First-principles data

[PET-OMat-S (machine-learned potential)] In4GaPAs4 (Imm2): Debye temperature derived from elastic moduli = 256.5 K
[PBE0] α-cristobalite GeO2 (P41212): theoretical energy gap = 6.20 eV [lab value: GeO2 (rutile, P42/mnm): band gap 4.68 eV (10 K, optical absorption)]
[MACE-MPA-0 (machine-learned potential)] lithium zirconium selenide (LiZrSe₂) (P3̄m1, No. 164), +1.5% uniaxial strain along [0001], other dimensions held (remark: without LO-TO splitting): ω_max(Γ) = 288 1/cm
[WC] LiK2BiBr6 (R3): average volume per atom = 32.4 A^3/atom
[LDA] ordered NaGaSe₀.₅Te₁.₅ (C2, No. 5): theoretical minimum direct band gap = 1.527 eV
[PBEsol] intermetallic RuAl₅ (P3̄m1, No. 164): lowest optical phonon frequency at Γ (imaginary shown as negative) = 74.96 1/cm, phonon contribution to the basal-plane electrical resistivity at 300 K = 5.885 μΩ cm, phonon resistivity ρph parallel to c at T = 300 K = 6.403 μΩ cm, electron-phonon mass enhancement parameter λ = 0.436, electron mean free path at 300 K = 14.87 nm
[HSE12s] Ge2 Pb1 Si2 (Cm, No. 8), on the lattice of SnSi2Ge2: theoretical minimum direct band gap = 0.474 eV
[PBEsol] Al7As2Sb5 (R3m), -1% uniaxial strain along [11-20]: lowest optical phonon frequency at Γ (imaginary shown as negative) = 30.36 1/cm
[N12] Se2 Sr3 Te1 (P3̄m1, No. 164): mh* (harmonic average over directions) = 0.438 mₑ, GH = 25.39 GPa, E_Hill = 62.68 GPa, elastic constant C11 = 70.87 GPa, elastic constant C12 = 20.47 GPa
[PBEsol] ordered BeZnS₀.₅Te₁.₅ (Pmm2, No. 25): speed of sound (shear waves, polycrystal) = 2.520 km s⁻¹, Debye temperature derived from elastic moduli = 295.0 K
[HSE06] At1 Au1 (F4̄3m, No. 216): theoretical energy gap = 0.00 eV
[LDA] Hf2ZnN (P63/mmc): near-Fermi-level density of states (DOS, window half-width ≈ 0.2 eV) = 0.406 states/eV per atom
[MS0] 2H-AuAlO₂: average volume per atom = 11.0 A^3/atom
[PET-MAD-S 1.6 (machine-learned potential)] Ge4 Pb1 Si3 (R3m, No. 160): average volume per atom = 23.8 A^3/atom
[r²SCAN] Bi1 La1 O2 Se1 (P2₁/m, No. 11), +1.5% uniaxial strain along [001]: average volume per atom = 21.3 A^3/atom
[DSH] Bi2 O7 Te2 (C2/m, No. 12), +2% uniaxial strain along [100], other dimensions held: theoretical minimum direct band gap = 5.030 eV
[r²SCAN+rVV10] intermetallic Ta₃Ni (Pm3̄n, No. 223): near-Fermi-level density of states (DOS, window half-width ≈ 0.2 eV) = 0.921 states/eV per atom
[LDA] Ag1 As1 Li2 S4 (I4̄2m, No. 121): average volume per atom = 19.6 A^3/atom
[r²SCAN] intermetallic La₂GdPb₉ (P3̄m1, No. 164): magnetic moment = 0.59 μB/atom
[SevenNet-l3i5 (machine-learned potential)] intermetallic LaCuGa (C2/m, No. 12): lowest optical phonon frequency at Γ (imaginary shown as negative) = 41.41 1/cm
[MACE-MPA-0 (machine-learned potential)] intermetallic Hf₂Zn₃Ga (Pmm2, No. 25): incompressibility = 109 GPa
[PBEsol] α-divanadium pentoxide (Pmmn, No. 59) (remark: without LO-TO splitting): ω_max(Γ) = 1032 1/cm [lab value: highest zone-centre phonon 992 cm⁻¹ (Raman spectroscopy)]
[B3LYP] Be4 C1 N8 Si3 (C2, No. 5), -2.4% uniaxial strain along [001]: theoretical minimum direct band gap = 5.543 eV
[vdW-DF-cx] HfAlC2 (P4/mmm), +1.2% uniaxial strain along [001]: near-Fermi-level density of states (DOS, window half-width ≈ 0.2 eV) = 0.604 states/eV per atom, average Fermi velocity = 4.379 10⁵ m/s, elastic strain energy = 1.388 meV/atom, uniaxial stress (tension positive) = 3.614 GPa
[r²SCAN] ordered Sn₀.₅Ge₀.₅O₂ (Pmn2₁, No. 31): length of lattice vector a = 3.049 Å, b-axis length = 9.204 Å, lattice parameter c = 4.562 Å, density ρ = 6.625 g/cm3, ⟨dNN⟩ = 1.933 Å
[vdW-DF-C09] intermetallic La₂IrNi₂ (Immm, No. 71): formation energy from the elements = -0.40 eV per atom
[LDA] Ga7 N3 P2 Sb2 (R3m, No. 160): theoretical energy gap = 0.00 eV
[HISS+SOC] 8H-zinc monosulfide: theoretical minimum direct band gap = 3.908 eV [lab value: band gap 3.83 eV (8H)]
[PET-OMat-S (machine-learned potential)] tetragonal lead tungsten oxide: lowest optical phonon frequency at Γ (imaginary shown as negative) = 51.74 1/cm
[PBEsol] CrB-type vanadium monoboride (Cmcm, No. 63): near-Fermi-level density of states (DOS, window half-width ≈ 0.2 eV) = 0.304 states/eV per atom, average Fermi velocity = 4.035 10⁵ m/s, orientationally averaged unscreened plasma frequency = 4.156 eV, ρ0λ averaged over transport directions = 12.88 10⁻¹⁶ Ω m²
[HSE06] SrSiO3 (Pm-3m), at 15 GPa: theoretical minimum direct band gap = 6.385 eV
[HSE06] intermetallic Ti₂Sn (P6₃/mmc, No. 194), -1.5% biaxial strain in the (0001) plane: lowest optical phonon frequency at Γ (imaginary shown as negative) = 92.17 1/cm